Compound & Symmetry & System & Theory & Remark & Result & measured \\
\hline
monoclinic Sc$_{3}$InGa$_{2}$Al$_{4}$As$_{10}$ & C2, no. 5 & - & PET-MAD-S 1.6 (machine-learned potential) & - & G$_{VRH}$ 17.26 GPa; Hill Young's modulus E$_{H}$ 47.47 GPa; Poisson's ratio (Voigt–Reuss–Hill average) 0.375; longitudinal sound velocity v$_{l}$ (polycrystalline) 4.571 km s⁻¹; isotropic aggregate V$_{S}$ 2.043 km s⁻¹; θ$_{D}$ from elastic constants 234.6 K & - \\
chalcopyrite CuBSe$_{2}$ & - & - & LDA & - & E$_{onset}$ (α = 10 μm⁻¹) 2.510 eV; reflectivity at 589 nm 34.22 %; refractive index at a wavelength of 589 nm 3.818; extinction coefficient at 589 nm 0.038; refractive index at a wavelength of 193 nm 2.688; extinction coefficient at 193 nm 1.961 & - \\
C₅H₅ClIAs & P2₁/m & external pressure of 1 GPa & r2SCAN+D3(BJ) & - & longest I bond length in the first coordination shell 1.639 Å; volume change -10.51 % & - \\
tetragonal HfZr$_{2}$Pt$_{4}$Bi$_{4}$ & I$\bar{4}$2m, no. 121 & +2.25% shear deformation between [100] and [001] & HSE06 & - & mean nearest-neighbour (NN) spacing 2.728 Å; min. Zr–1NN distance 2.741 Å; longest Zr bond length in the first coordination shell 2.769 Å & - \\
MnCN2 & P63/mmc & - & SevenNet-l3i5 (machine-learned potential) & not the ground state & ΔE$_{f}$ -0.1 eV atom⁻¹ & - \\
rhombohedral In$_{3}$GaBN$_{5}$ & R3m, no. 160 & - & PBEsol & doubtful: the gap is so narrow that the bands may be crossed or inverted & theoretical smallest valence-to-conduction band gap at the same k-point 0.088 eV & - \\
trigonal HfMo$_{3}$Se$_{2}$Te$_{6}$ & P3m1, no. 156 & under uniaxial strain of -1.2% in the [0001] direction & r2SCAN+rVV10 & - & cell volume per atom 25 Å³ per atom & - \\
trigonal Ta$_{2}$Pt$_{2}$Se$_{5}$Te$_{3}$ & P3m1, no. 156 & - & rVV10 & - & theoretical band gap E$_{g}$ 0.0 eV & - \\
trigonal MgYRh$_{2}$Sn$_{2}$ & P$\bar{3}$m1, no. 164 & - & WC & - & mean density of states in a window of roughly ±0.2 eV centred on E$_{F}$ 0.479 states/eV per atom & - \\
Pt3Ni3Cd2 & Pmmm & no spin & r2SCAN & - & mean density of states in a window of roughly ±0.2 eV centred on E$_{F}$ 1.223 states/eV per atom; total energy minus that of the run with ferromagnetic starting moments 90.90 meV per Ni atom & - \\
tetragonal PdCu$_{4}$ & P4$_{2}$/m, no. 84 & - & vdW-DF3-opt1 & - & mean density of states in a window of roughly ±0.4 eV centred on E$_{F}$ 0.320 states/eV per atom & - \\
In3Ga5Sb5As3 & Pmm2 & +1.5% biaxial strain in the (100) plane, other dimensions held & r2SCAN & - & theoretical band gap E$_{g}$ 0.0 eV & - \\
Fr2Pt2Br3Cl3 & R-3m & - & PET-MAD-S 1.6 (machine-learned potential) & - & lowest optical phonon frequency at Γ (imaginary shown as negative) 42.12 cm^-1 & - \\
beta-Li$_{3}$PO$_{4}$ & - & -3% strain along the [100] axis, no transverse cell relaxation & PBEsol & - & lowest optical phonon frequency at Γ (imaginary shown as negative) 152.6 cm^-1; mean electronic dielectric constant ε$_{∞}$ 2.593; static refractive index n(0) averaged over directions 1.610 & unstrained Li3PO4 (lithiophosphate, Pmn21): refractive index 1.55 (at 589 nm, least principal value) \\
orthorhombic Mg$_{3}$Y$_{2}$Co$_{2}$ & Cmmm, no. 65 & - & r2SCAN & - & ΔE$_{f}$ 0.0 eV atom⁻¹ & - \\
HfZrSn2Se8 & P-1 & - & HSE06+D3(BJ) & doubtful & theoretical band gap E$_{g}$ 0.2 eV & - \\
Pd & Fm-3m & +1.5% biaxial strain in the (111) plane & PBEsol & - & cell volume per atom 15 Å³ per atom & unstrained Pd (Fm-3m): volume 14.75 Å³/atom (diffraction) \\
AuCu₂Te₆ & P3̄1m, no. 162 & - & PBEsol & - & C33 109.7 GPa; C44 39.50 GPa; Poisson's ratio (Voigt–Reuss–Hill average) 0.315; longitudinal sound velocity v$_{l}$ (polycrystalline) 3.760 km s⁻¹; isotropic aggregate V$_{S}$ 1.953 km s⁻¹; θ$_{D}$ from elastic constants 226.7 K & - \\
monoclinic Sr$_{2}$Ni$_{2}$As$_{2}$N & C2/m, no. 12 & under uniaxial strain of +2% in the [001] direction & SevenNet-l3i5 (machine-learned potential) & - & strain energy 1.246 meV atom⁻¹; uniaxial stress σ (positive in tension) 0.982 GPa & - \\
trigonal Sn$_{2}$PtS$_{3}$Se$_{3}$ & P3m1, no. 156 & +1% strain along the [1$\bar{1}$00] axis, no transverse cell relaxation & HSE06+D3 & - & theoretical band gap E$_{g}$ 0.9 eV & - \\
tetragonal RuNiSi & P4/nmm, no. 129 & - & HSE06 & doubtful: it includes the strain energy of another functional's geometry & ΔE$_{f}$ -0.6 eV atom⁻¹ & - \\
Ti2Fe2Rh2GaAl & P-4m2 & +2.25% shear strain between [100] and [001] & BEEF-vdW & - & theoretical band gap E$_{g}$ 0.0 eV & - \\
trigonal CsCdCoH$_{6}$ & P312, no. 149 & pressurized to 3 GPa & HSE06 & - & cell volume per atom 13 Å³ per atom & - \\
Fe2PtAl3 & P4/mmm & - & PBEsol+SOC & - & total magnetic moment per atom 0.1 Bohr magnetons per atom & - \\
trigonal NbSn$_{3}$Se$_{6}$Te$_{2}$ & P3m1, no. 156 & - & PBEsol+DMFT & - & theoretical band gap E$_{g}$ 0.0 eV & - \\
tetragonal CrAu$_{4}$ & I4/m, no. 87 & - & rMS-RPBEl & doubtful: it includes the strain energy of another functional's geometry & ΔE$_{f}$ -0.1 eV atom⁻¹ & - \\
monoclinic Si$_{4}$AsN$_{3}$O$_{2}$ & Cc, no. 9 & P1 atomic arrangement with 31% mixed pairs & HSE06 & - & theoretical band gap E$_{g}$ 4.2 eV & - \\
cubic CuHf & Pm$\bar{3}$m, no. 221 & - & r2SCAN & without LO-TO splitting & highest-frequency Γ mode without LO–TO splitting 146 cm^-1 & - \\
orthorhombic MgAgZn$_{2}$S$_{4}$ & Ama2, no. 40 & - & PET-OMat-S (machine-learned potential) & - & G$_{VRH}$ 15.30 GPa; Hill Young's modulus E$_{H}$ 42.34 GPa; Poisson's ratio (Voigt–Reuss–Hill average) 0.383; longitudinal sound velocity v$_{l}$ (polycrystalline) 4.652 km s⁻¹; isotropic aggregate V$_{S}$ 2.023 km s⁻¹; θ$_{D}$ from elastic constants 243.8 K & - \\
BeMnS2 & I-42d & at 4.5 GPa & mBEEF & - & E$_{onset}$ (α = 10 μm⁻¹) 3.022 eV; reflectivity at 589 nm 19.93 %; refractive index at a wavelength of 589 nm 2.613; extinction coefficient at 589 nm 0.000; refractive index at a wavelength of 193 nm 2.428; extinction coefficient at 193 nm 1.224 & - \\
tetragonal Ti$_{2}$InAl & P4/mmm, no. 123 & - & PBEsol+DMFT & - & theoretical band gap E$_{g}$ 0.0 eV & - \\
rhombohedral Na$_{2}$InBiBr$_{6}$ & R3, no. 146 & - & MACE-MPA-0 (machine-learned potential) & - & bulk modulus B 15 GPa & - \\